Task: estimate the DFT (PBE) result for InAsSb2Se2Te4 in Imm2 (remark: doubtful: it includes the strain energy of another functional's geometry).
Answer: mixing enthalpy with respect to Imm2 InSbSeTe2 and Imm2 AsSbSeTe2 31.55 meV per atom

Q: What does DFT (PBE) give for the HfSiC2 (11-20) surface in R3m (8.3 Å thick film)?
A: The EA is 3.03 eV.

Task: estimate the optB88-vdW result for O-site P (3-fold site) in hafnium dioxide (HfO2) in Pca2_1 (1/16 substitution).
Answer: total magnetic moment per cell 1 Bohr magnetons and largest local spin magnetic moment μ_spin 0.527 Bohr magnetons

Task: estimate the DFT (PBE) result for a neutral Cu vacancy in CuTaO3 in Cmcm (30-atom cell).
Answer: mean outward displacement of first-shell atoms from the defect site 0.141 Å and maximum change in position of a host atom 0.686 Å

Task: estimate the DFT (PBEsol) result for Ga-site Sn in Ga2S2Te in I4_1md (1/12 substitution).
Answer: cell parameter a 7.100 Å, lattice parameter c 10.27 Å, average bond length at the dopant site (4 nearest neighbors) 2.678 Å and relative change in volume per atom 1.530 %

Task: estimate the HSE06@PBE result for a 2D slab of MoSeTe in R3m (N = 3 layers).
Answer: calculated min. direct gap 1.055 eV

Task: estimate the DFT (PBE) result for Ge-site Ga in AlMoGe in P3_212 (1/9 substitution) (remark: doubtful: it includes the strain energy of another functional's geometry).
Answer: substitution energy E_sub 0.21 eV

Task: estimate the DFT (PBE) result for the (110) surface of TiWRu2 in P4/mmm (10.4 Å film).
Answer: WF 4.56 eV

Task: estimate the HSE06@PBE result for hafnium zirconate (HfZrO4) in Cmmm.
Answer: calculated band-gap energy 5.54 eV

Q: What does PBE+D3(BJ) give for Re2Mo2WS10 in Cm?
A: The near-Fermi-level density of states (DOS, window half-width ≈ 0.4 eV) is 0.207 states/eV per atom.

Q: What does HSE06@PBE give for the (010) surface of Ge2STe in Cm (9.9 Å film)?
A: The EA is 3.95 eV.

Q: What does DFT (PBE) give for neutral N in an interstitial position in elemental silicon (Si) in Ia-3 (32-atom simulation cell, with respect to the elemental phases)?
A: The formation energy is 0.06 eV.

Q: What does HSE06 hybrid DFT give for the wurtzite aluminum monophosphide (10-10) surface in P6_3mc (10.0 Å thick film)?
A: The calculated min. direct gap is 2.723 eV.
Measurements on bulk AlP (F-43m) find a smallest direct gap of 3.62 eV (experimental value from Madelung's handbook).

Task: estimate the r2SCAN+D3(BJ) result for Zn substituting for Li in Li2Se in Immm (under +0.5% of biaxial strain in the (110) plane, 12.5% Zn) (remark: doubtful: the moment doesn't fit the electron count, so bands are partly filled on this k-mesh).
Answer: calculated width of the largest electronic gap close to EF 2.114 eV and calculated HOMO-LUMO gap 0.000 eV

Task: estimate the DFT (PBEsol) result for the (001) surface of C49 TiSi2 in Cmcm (8.9 Å film).
Answer: γ_surf 1.85 J/m^2

Task: estimate the DFT (PBE) result for AgGaO2 in P3m1.
Answer: elastic stiffness c33 181.9 GPa, elastic stiffness c44 12.61 GPa, polycrystalline Poisson's ratio ν (Hill average) 0.393, polycrystalline P-wave velocity 4.292 km/s, transverse wave speed cT in a polycrystalline solid 1.802 km/s and θD^el 252.0 K